Calculations on ZrVPt4Ga2 (P-3m1, trigonal) ((2+2) SL) with PET-OMat-S (machine-learned potential) yield a cell volume per atom of 16.8 A^3/atom. Experimentally, TiB (Pnma) has a volume of 10.67 Å³/atom (diffraction). With DFT (r2SCAN), we obtain for FeB-type TiB a cell volume per atom of 10.6 A^3/atom. Calculations on Nd2InTl (P4/mmm) with DFT (PBEsol) yield a cell volume per atom of 28.2 A^3/atom. With DFT (r2SCAN), we obtain for TiNbPt2Si2 (P21/c, monoclinic) ((2+2) SL) a cell volume per atom of 15.0 A^3/atom. With hybrid DFT (HSE06), we obtain for ScNbO4 (P21212, orthorhombic) a cell volume per atom of 11.6 A^3/atom. In experiments on Ta2C (P-3m1), the volume is 13.77 Å³/atom (293 K, diffraction). Calculations on alpha-Ta2C (P-3m1) with OFR2 yield a cell volume per atom of 13.7 A^3/atom. Calculations on CdAs2 (I4122) with DFT (PBEsol) yield a cell volume per atom of 24.7 A^3/atom. With hybrid DFT (HSE06), we obtain for Bi2TaVO8 (P2/c, monoclinic) ((2+2) SL) a cell volume per atom of 15.0 A^3/atom. With DFT (PBEsol), we obtain for VMo2Si3C6 (P3m1, trigonal) a cell volume per atom of 11.2 A^3/atom. With DFT (PBEsol), we obtain for AgNiIn2 (P-6m2, hexagonal) a cell volume per atom of 17.8 A^3/atom. Calculations on InSnBi (P3m1, trigonal) with DFT (PBEsol) yield a cell volume per atom of 27.8 A^3/atom. With HISS, we obtain for Pb5SnSe6 (P4/mmm, tetragonal) a cell volume per atom of 28.8 A^3/atom. Calculations on Ca2Ni3CuSiGe (P3m1, trigonal) ((1+1) SL) with hybrid DFT (HSE06) yield a cell volume per atom of 17.4 A^3/atom. Calculations on WMoRuRh (P4mm, tetragonal) ((3+3) SL) with DFT (r2SCAN) yield a cell volume per atom of 14.7 A^3/atom. With DFT (PBEsol), we obtain for Nb2C (P-3m1) a cell volume per atom of 13.8 A^3/atom. With DFT (r2SCAN), we obtain for Cu2PdAuSn2 (P4/nmm) (2 + 2 superlattice) a cell volume per atom of 17.3 A^3/atom.